First-principles data

1. In<sub>2</sub>GaSb<sub>3</sub> (space group No. 156): r2SCAN Debye temperature (elastic) 219.0 K
2. Sc2GaN3 (space group P-3m1), +0.5% biaxial strain in the (0001) plane: PBEsol average volume per atom 11 Å3/atom
3. SnMgO2, sheet, -2% biaxial strain in its plane: r2SCAN computed energy band gap 2.5 eV
4. cubic Laves phase ZrZn<sub>2</sub>, at 2.5 GPa: PBE DOS within ~0.2 eV of E<sub>F</sub> 1.254 states/eV per atom
5. ScAlO<sub>3</sub> (space group No. 8), +1.5% biaxial strain in the (100) plane, other dimensions held: PBEsol E(ε) − E(0) 4.794 meV atom⁻¹, average of the two in-plane principal stresses (tension taken as positive) 4.927 GPa
6. ordered W<sub>0.25</sub>Mo<sub>0.75</sub>O<sub>3</sub> (space group No. 6), +1.5% uniaxial strain along [100]: r2SCAN+SOC direction-averaged hole mass m<sub>h</sub> (harmonic mean) 1.795 m₀
7. Ge<sub>2</sub>BiSb<sub>3</sub>Te<sub>8</sub> (space group No. 8), at 4.5 GPa: LDA computed energy band gap 0.0 eV
8. Au6InSn (space group P4/mmm): revPBE enthalpy of formation -0.1 eV/atom
9. AlBN<sub>2</sub> (space group No. 160), +1% biaxial strain in the (0001) plane: TPSS m<sub>e</sub>* 0.41 m₀
10. Ni<sub>3</sub>Sb<sub>4</sub>O<sub>6</sub>F<sub>6</sub> (space group No. 217): r2SCAN largest atomic spin magnetic moment 1.740 μ_B
11. Fe3Pt4Ni5 (space group Amm2), +1.5% biaxial strain in the (010) plane: PET-OMat-S (machine-learned potential) average volume per atom 13 Å3/atom
12. Zr<sub>3</sub>Ta<sub>3</sub>Mo<sub>2</sub>Si<sub>4</sub> (space group No. 38), +3.6% shear strain between [100] and [001]: revPBE computed energy band gap 0.0 eV
13. ordered In<sub>0.75</sub>Al<sub>0.25</sub>As (space group No. 8), Cm order with 46% unlike pairs: PET-OMat-S (machine-learned potential) enthalpy of formation -0.3 eV/atom
14. HfSiC<sub>2</sub> (space group No. 186): PET-OMat-S (machine-learned potential) average volume per atom 13 Å3/atom
15. VTa<sub>2</sub>NbN<sub>4</sub> (space group No. 156), at 6 GPa: PBE average volume per atom 12 Å3/atom
16. WTe<sub>2</sub>, 2D form, +0.75% biaxial strain in its plane: SCAN conduction band minimum below the vacuum level 3.8 eV
17. ordered W<sub>0.5</sub>Mo<sub>0.5</sub>Se<sub>2</sub> (space group No. 187), +1.6% biaxial strain in the (0001) plane, other dimensions held: GFN1-xTB (tight binding) (remark: doubtful: it relaxed to a cell whose proportions differ from the given one's by over 8%) softest optical mode frequency at q = 0 (negative if unstable) 17.58 cm⁻¹
18. InGa2BN4 (space group Cm), at 20 GPa: MACE-MPA-0 (machine-learned potential) average volume per atom 10 Å3/atom
19. LaLuTa2O8 (space group C2): MACE-MPA-0 (machine-learned potential) (remark: without LO-TO splitting) ω<sub>max</sub>(Γ) 785 cm⁻¹
20. Se (space group C2/m): PBE average volume per atom 23 Å3/atom; vs lab value: Se (P21/c): volume 30.13 Å³/atom (diffraction)
21. AgInAsCl (space group No. 156), -1% biaxial strain in the (0001) plane: r2SCAN+rVV10 E(ε) − E(0) 1.390 meV atom⁻¹, average of the two in-plane principal stresses (tension taken as positive) -0.862 GPa
22. HfMoSi (space group No. 62): PBEsol DOS within ~0.4 eV of E<sub>F</sub> 0.444 states/eV per atom
23. ordered In<sub>0.4</sub>Ga<sub>0.6</sub>P (space group No. 5): PET-MAD-S 1.6+D3(BJ) (machine-learned potential) average volume per atom 22 Å3/atom
24. Nb<sub>2</sub>C (space group No. 164): PET-OMat-S (machine-learned potential) enthalpy of formation -0.5 eV/atom; vs lab value: Nb2C (phase not stated): formation enthalpy -190 kJ/mol (298 K)
25. NbVCSn (space group No. 25), at 10 GPa: PBEsol DOS within ~0.2 eV of E<sub>F</sub> 0.599 states/eV per atom
26. orthorhombic NaTaO<sub>3</sub> (space group No. 62), -1% uniaxial strain along [001]: PET-OMat-S (machine-learned potential) average volume per atom 12 Å3/atom; vs lab value: unstrained NaTaO3 (Pnma): volume 12.54 Å³/atom (diffraction)
27. PbVN<sub>2</sub> (space group No. 166), at 4 GPa: PBEsol ⟨v<sub>F</sub>⟩ 4.307 10⁵ m/s
28. HfTi2VSi4 (space group Pmm2): PW91 (remark: doubtful: it includes the strain energy of another functional's geometry) enthalpy of formation -0.4 eV/atom
29. ordered Hf<sub>0.5</sub>Ti<sub>0.5</sub>Se<sub>2</sub> (space group No. 65), +4.5% uniaxial strain along [100]: r2SCAN DOS within ~0.2 eV of E<sub>F</sub> 0.059 states/eV per atom, E(ε) − E(0) 19.80 meV atom⁻¹, σ (uniaxial, tension positive) 5.578 GPa
30. PbZrO<sub>3</sub> (space group No. 38): HSE06 computed minimum direct energy gap 3.985 eV
31. BaPbZr<sub>2</sub>O<sub>6</sub> (space group No. 123), -3% uniaxial strain along [110]: PBEsol lattice parameter along the a axis 4.133 Å, c 8.372 Å, theoretical density 7.240 g/cm3, average nearest-neighbor distance 2.230 Å, min. Pb–1NN distance 2.859 Å, longest Pb bond length in the first coordination shell 2.985 Å
32. Co<sub>6</sub>HfZr<sub>2</sub>Si<sub>6</sub> (space group No. 12), +3% biaxial strain in the (100) plane: PBE lattice parameter along the a axis 10.17 Å, unit cell dimension b 3.850 Å, c 11.55 Å, theoretical density 7.008 g/cm3, average nearest-neighbor distance 2.396 Å, min. Co–1NN distance 2.252 Å